When Ca3UN4 (space group P2/c) is calculated with r²SCAN shifted to the HSE06 gap, the static index of refraction (electronic only) is 2.45, the high-frequency dielectric constant is 6.00, the real refractive index (589 nm) is 2.60, the optical anisotropy Δn in the long-wavelength limit is 0.138, the birefringence at a wavelength of 589 nm is 0.163 and the Abbe's number is 12.
We ran r²SCAN+rVV10 shifted to the HSE06 gap on BaAu2GeSe2S2 (space group C2) and found that its static index of refraction (electronic only) is 2.64, its high-frequency dielectric constant is 6.98, its real refractive index (589 nm) is 2.90, its optical anisotropy Δn in the long-wavelength limit is 0.197, its birefringence at a wavelength of 589 nm is 0.241 and its photon energy at which the direct absorption coefficient reaches 1 μm⁻¹ is 2.45 eV.
When C6H6CoNO3P (space group P-1) is calculated with r²SCAN+rVV10 shifted to the HSE06 gap, the static index of refraction (electronic only) is 1.73, the high-frequency dielectric constant is 3.00, the real refractive index (589 nm) is 1.76, the optical anisotropy Δn in the long-wavelength limit is 0.285, the birefringence at a wavelength of 589 nm is 0.316 and the Abbe's number is 33.
When Ba3SrFe2O9 (space group P-3m1) is calculated with r²SCAN+U shifted to the HSE06 gap, the static index of refraction (electronic only) is 2.70, the high-frequency dielectric constant is 7.30, the real refractive index (589 nm) is 4.25, the optical anisotropy Δn in the long-wavelength limit is 0.023, the birefringence at a wavelength of 589 nm is 0.035 and the photon energy at which the direct absorption coefficient reaches 1 μm⁻¹ is 1.68 eV.
We ran r²SCAN+rVV10 shifted to the HSE06 gap on C6H13Cl2CoN5O4 (space group P-1) and found that its static index of refraction (electronic only) is 1.73, its high-frequency dielectric constant is 3.00, its real refractive index (589 nm) is 1.77, its optical anisotropy Δn in the long-wavelength limit is 0.256, its birefringence at a wavelength of 589 nm is 0.295 and its Abbe's number is 25.
When fresnoite-type Ba2VSi2O8 is calculated with r²SCAN+U shifted to the HSE06 gap, the static index of refraction (electronic only) is 1.74, the high-frequency dielectric constant is 3.01, the real refractive index (589 nm) is 1.76, the optical anisotropy Δn in the long-wavelength limit is 0.071, the birefringence at a wavelength of 589 nm is 0.075 and the Abbe's number is 55.
When BiVO4 (Pbcn) is measured, the refractive index is 2.5 (pucherite, at 589 nm, middle principal value). We ran r²SCAN shifted to the HSE06 gap on BiVO4 (space group Pbcn) and found that its static index of refraction (electronic only) is 2.36, its high-frequency dielectric constant is 5.57, its real refractive index (589 nm) is 2.47, its optical anisotropy Δn in the long-wavelength limit is 0.050, its birefringence at a wavelength of 589 nm is 0.070 and its Abbe's number is 17.
Experiment gives Sr4Ti3O10 (I4/mmm) an electronic permittivity of 4.7 (powder, infrared reflectivity fit). When Ruddlesden–Popper Sr4Ti3O10 is calculated with r²SCAN shifted to the HSE06 gap, the static index of refraction (electronic only) is 2.15, the high-frequency dielectric constant is 4.61, the real refractive index (589 nm) is 2.22, the optical anisotropy Δn in the long-wavelength limit is 0.021, the birefringence at a wavelength of 589 nm is 0.022 and the Abbe's number is 21.
When V2OF7 (space group Cm) is calculated with r²SCAN+U+rVV10 shifted to the HSE06 gap, the static index of refraction (electronic only) is 1.63, the high-frequency dielectric constant is 2.65, the real refractive index (589 nm) is 1.65, the optical anisotropy Δn in the long-wavelength limit is 0.128, the birefringence at a wavelength of 589 nm is 0.136 and the Abbe's number is 37.
When C11H9F2N5OS (space group P-1) is calculated with r²SCAN+rVV10 shifted to the HSE06 gap, the static index of refraction (electronic only) is 1.95, the high-frequency dielectric constant is 3.79, the real refractive index (589 nm) is 2.19, the optical anisotropy Δn in the long-wavelength limit is 0.812, the birefringence at a wavelength of 589 nm is 1.239 and the photon energy at which the direct absorption coefficient reaches 1 μm⁻¹ is 2.59 eV.
When orthorhombic hexachloroethane is calculated with r²SCAN+rVV10 shifted to the HSE06 gap, the static index of refraction (electronic only) is 1.76, the high-frequency dielectric constant is 3.11, the real refractive index (589 nm) is 1.79, the optical anisotropy Δn in the long-wavelength limit is 0.126, the birefringence at a wavelength of 589 nm is 0.134 and the Abbe's number is 49.
When CsLiFeS2 (space group Cmme) is calculated with r²SCAN shifted to the HSE06 gap, the static index of refraction (electronic only) is 2.19, the high-frequency dielectric constant is 4.81, the real refractive index (589 nm) is 2.51, the optical anisotropy Δn in the long-wavelength limit is 0.385, the birefringence at a wavelength of 589 nm is 0.957 and the photon energy at which the direct absorption coefficient reaches 1 μm⁻¹ is 2.38 eV.
When Cs4MgCdPb2 (space group C2/m) is calculated with r²SCAN shifted to the HSE06 gap + spin-orbit coupling, the static index of refraction (electronic only) is 3.41, the high-frequency dielectric constant is 11.6, the real refractive index (589 nm) is 2.79, the optical anisotropy Δn in the long-wavelength limit is 0.798, the birefringence at a wavelength of 589 nm is 0.680 and the photon energy at which the direct absorption coefficient reaches 1 μm⁻¹ is 0.73 eV.
When Na2PdS2 (space group Immm) is calculated with r²SCAN shifted to the HSE06 gap, the static index of refraction (electronic only) is 2.46, the high-frequency dielectric constant is 6.06, the real refractive index (589 nm) is 2.79, the optical anisotropy Δn in the long-wavelength limit is 0.780, the birefringence at a wavelength of 589 nm is 1.099 and the photon energy at which the direct absorption coefficient reaches 1 μm⁻¹ is 2.43 eV.
When CrAsS (space group Pca21) is calculated with r²SCAN shifted to the HSE06 gap, the static index of refraction (electronic only) is 3.50, the high-frequency dielectric constant is 12.3, the real refractive index (589 nm) is 4.35, the optical anisotropy Δn in the long-wavelength limit is 0.027, the birefringence at a wavelength of 589 nm is 0.042 and the photon energy at which the direct absorption coefficient reaches 1 μm⁻¹ is 2.23 eV.
When Ca2MgCl6 (space group C2/m) is calculated with r²SCAN+rVV10 shifted to the HSE06 gap, the static index of refraction (electronic only) is 1.68, the high-frequency dielectric constant is 2.83, the real refractive index (589 nm) is 1.70, the optical anisotropy Δn in the long-wavelength limit is 0.040, the birefringence at a wavelength of 589 nm is 0.043 and the Abbe's number is 47.
When Na3CeEr2S6 (space group C2/m) is calculated with r²SCAN shifted to the HSE06 gap, the static index of refraction (electronic only) is 2.05, the high-frequency dielectric constant is 4.22, the real refractive index (589 nm) is 2.11, the optical anisotropy Δn in the long-wavelength limit is 0.098, the birefringence at a wavelength of 589 nm is 0.112 and the Abbe's number is 26.
We ran r²SCAN+U shifted to the HSE06 gap on KTlNiF6 (space group P-31c) and found that its static index of refraction (electronic only) is 1.50, its high-frequency dielectric constant is 2.25, its real refractive index (589 nm) is 1.52, its optical anisotropy Δn in the long-wavelength limit is 0.048, its birefringence at a wavelength of 589 nm is 0.054 and its Abbe's number is 39.
We ran r²SCAN shifted to the HSE06 gap on NaEuTi2O6 (space group Pmn21) and found that its static index of refraction (electronic only) is 2.22, its high-frequency dielectric constant is 4.93, its real refractive index (589 nm) is 2.33, its optical anisotropy Δn in the long-wavelength limit is 0.014, its birefringence at a wavelength of 589 nm is 0.011 and its Abbe's number is 10.
When ScGaAl2S6 (space group C2/c) is calculated with r²SCAN shifted to the HSE06 gap, the static index of refraction (electronic only) is 2.45, the high-frequency dielectric constant is 5.98, the real refractive index (589 nm) is 2.61, the optical anisotropy Δn in the long-wavelength limit is 0.072, the birefringence at a wavelength of 589 nm is 0.087 and the photon energy at which the direct absorption coefficient reaches 1 μm⁻¹ is 2.67 eV.
We ran r²SCAN shifted to the HSE06 gap on SrBi2O4 (space group I41) and found that its static index of refraction (electronic only) is 2.15, its high-frequency dielectric constant is 4.62, its real refractive index (589 nm) is 2.24, its optical anisotropy Δn in the long-wavelength limit is 0.038, its birefringence at a wavelength of 589 nm is 0.053 and its Abbe's number is 17.
We ran r²SCAN+rVV10 shifted to the HSE06 gap on CHN5O2 (space group P21) and found that its static index of refraction (electronic only) is 1.74, its high-frequency dielectric constant is 3.04, its real refractive index (589 nm) is 1.78, its optical anisotropy Δn in the long-wavelength limit is 0.116, its birefringence at a wavelength of 589 nm is 0.126 and its Abbe's number is 30.
We ran r²SCAN+rVV10 shifted to the HSE06 gap on C9H14N2O2 (space group P-1) and found that its static index of refraction (electronic only) is 1.63, its high-frequency dielectric constant is 2.64, its real refractive index (589 nm) is 1.64, its optical anisotropy Δn in the long-wavelength limit is 0.097, its birefringence at a wavelength of 589 nm is 0.106 and its Abbe's number is 57.
When CaCuTeO5 (space group C2/c) is calculated with r²SCAN shifted to the HSE06 gap, the static index of refraction (electronic only) is 1.93, the high-frequency dielectric constant is 3.72, the real refractive index (589 nm) is 1.99, the optical anisotropy Δn in the long-wavelength limit is 0.117, the birefringence at a wavelength of 589 nm is 0.143 and the Abbe's number is 20.
We ran r²SCAN+rVV10 shifted to the HSE06 gap on Cs4Ho3ErSe8 (space group R-3m) and found that its static index of refraction (electronic only) is 2.29, its high-frequency dielectric constant is 5.24, its real refractive index (589 nm) is 2.43, its optical anisotropy Δn in the long-wavelength limit is 0.065, its birefringence at a wavelength of 589 nm is 0.092 and its photon energy at which the direct absorption coefficient reaches 1 μm⁻¹ is 3.31 eV.
When CoSiF6(H2O)6 (phase not stated) is measured, the refractive index is 1.3972 (single crystal, at 656 nm, along c). We ran r²SCAN+U+rVV10 shifted to the HSE06 gap on CoSiF6·6H2O (space group P-1) and found that its static index of refraction (electronic only) is 1.42, its high-frequency dielectric constant is 2.03, its real refractive index (589 nm) is 1.43, its optical anisotropy Δn in the long-wavelength limit is 0.015, its birefringence at a wavelength of 589 nm is 0.014 and its Abbe's number is 95.
When Na2SrPaF8 (space group I-4m2) is calculated with r²SCAN shifted to the HSE06 gap, the static index of refraction (electronic only) is 1.46, the high-frequency dielectric constant is 2.12, the real refractive index (589 nm) is 1.46, the optical anisotropy Δn in the long-wavelength limit is 0.013, the birefringence at a wavelength of 589 nm is 0.015 and the Abbe's number is 90.
When BaB2Te2S6 (space group P-1) is calculated with r²SCAN+rVV10 shifted to the HSE06 gap, the static index of refraction (electronic only) is 2.71, the high-frequency dielectric constant is 7.33, the real refractive index (589 nm) is 2.89, the optical anisotropy Δn in the long-wavelength limit is 1.191, the birefringence at a wavelength of 589 nm is 2.126 and the photon energy at which the direct absorption coefficient reaches 1 μm⁻¹ is 1.32 eV.
We ran r²SCAN+rVV10 shifted to the HSE06 gap on Ba5Bi2 (space group C2/c) and found that its static index of refraction (electronic only) is 4.83, its high-frequency dielectric constant is 23.3, its real refractive index (589 nm) is 3.20, its optical anisotropy Δn in the long-wavelength limit is 0.279, its birefringence at a wavelength of 589 nm is 0.461 and its photon energy at which the direct absorption coefficient reaches 1 μm⁻¹ is 0.19 eV.
When C14H10N2O (space group P21) is calculated with r²SCAN+rVV10 shifted to the HSE06 gap, the static index of refraction (electronic only) is 1.92, the high-frequency dielectric constant is 3.69, the real refractive index (589 nm) is 2.07, the optical anisotropy Δn in the long-wavelength limit is 0.111, the birefringence at a wavelength of 589 nm is 0.122 and the Abbe's number is 5.9.
When RuMo2Te4 (space group P-1) is calculated with r²SCAN+rVV10 shifted to the HSE06 gap, the static index of refraction (electronic only) is 4.72, the high-frequency dielectric constant is 22.3, the real refractive index (589 nm) is 4.18, the optical anisotropy Δn in the long-wavelength limit is 0.468, the birefringence at a wavelength of 589 nm is 0.401 and the photon energy at which the direct absorption coefficient reaches 1 μm⁻¹ is 0.47 eV.
When K3LaSm2S6 (space group C2/m) is calculated with r²SCAN+rVV10 shifted to the HSE06 gap, the static index of refraction (electronic only) is 2.16, the high-frequency dielectric constant is 4.66, the real refractive index (589 nm) is 2.26, the optical anisotropy Δn in the long-wavelength limit is 0.115, the birefringence at a wavelength of 589 nm is 0.144 and the Abbe's number is 14.